Simulation summary

Task: estimate the PBEsol result for tetragonal Al2Pd5Pt7Zn2 (I-42m, #121).
Answer: mass density 15.01 g cm⁻³, mean distance to the closest neighbouring atom 2.718 angstrom, lattice constant a 5.475 angstrom, c lattice constant 15.37 angstrom, Pt–neighbour distance averaged over the 12 closest atoms 2.730 angstrom and Pd–neighbour distance averaged over the 12 closest atoms 2.732 angstrom

Q: What does rVV10 give for monoclinic Te8W3Zr (Pm, #6)?
A: The mass density is 8.411 g cm⁻³, the mean distance to the closest neighbouring atom is 2.809 angstrom, the lattice constant a is 6.593 angstrom, the lattice parameter b is 3.599 angstrom, the c lattice constant is 13.86 angstrom and the conventional unit cell angle β is 93.44 deg.

Task: estimate the PBE result for orthorhombic CdHgIr2O6 (Amm2, #38).
Answer: mass density 10.72 g cm⁻³, mean distance to the closest neighbouring atom 2.096 angstrom, lattice constant a 7.345 angstrom, lattice parameter b 3.157 angstrom, c lattice constant 10.60 angstrom and Cd–neighbour distance averaged over the 8 closest atoms 2.506 angstrom

Q: What does LDA give for monoclinic HfO2STeZr (P21, #4)?
A: The mass density is 7.896 g cm⁻³, the mean distance to the closest neighbouring atom is 2.266 angstrom, the lattice constant a is 5.747 angstrom, the lattice parameter b is 5.770 angstrom, the c lattice constant is 5.854 angstrom and the conventional unit cell angle β is 91.77 deg.

Q: What does PBEsol give for cubic OSe3Zn4 (P-43m, #215)?
A: The mass density is 5.524 g cm⁻³, the mean distance to the closest neighbouring atom is 2.194 angstrom, the lattice constant a is 5.367 angstrom, the Se–neighbour distance averaged over the 4 closest atoms is 2.428 angstrom and the O–neighbour distance averaged over the 4 closest atoms is 2.053 angstrom.

Q: What does PBEsol give for AlIn3P2As2 (Fmm2)?
A: The mass density is 4.778 g cm⁻³, the mean distance to the closest neighbouring atom is 2.469 angstrom, the lattice constant a is 8.295 angstrom, the lattice parameter b is 8.323 angstrom, the c lattice constant is 11.74 angstrom and the In–neighbour distance averaged over the 4 closest atoms is 2.587 angstrom.

Measurements on Ag (P63/mmc) find a = 2.886, c = 10 Å (diffraction). Measurements on Ag (phase not stated) find a density of 10.5 g/cm³ (293 K, cubic).
Task: estimate the LDA result for 4H hexagonal Ag.
Answer: mass density 11.18 g cm⁻³, mean distance to the closest neighbouring atom 2.829 angstrom, lattice constant a 2.831 angstrom, c lattice constant 9.237 angstrom and Ag–neighbour distance averaged over the 12 closest atoms 2.830 angstrom

Task: estimate the r2SCAN result for tetragonal O4SSe3Th4 (I4mm, #107).
Answer: mass density 9.235 g cm⁻³, mean distance to the closest neighbouring atom 2.631 angstrom, lattice constant a 5.688 angstrom, c lattice constant 14.02 angstrom, Se–neighbour distance averaged over the 13 closest atoms 3.251 angstrom and S–neighbour distance averaged over the 13 closest atoms 3.236 angstrom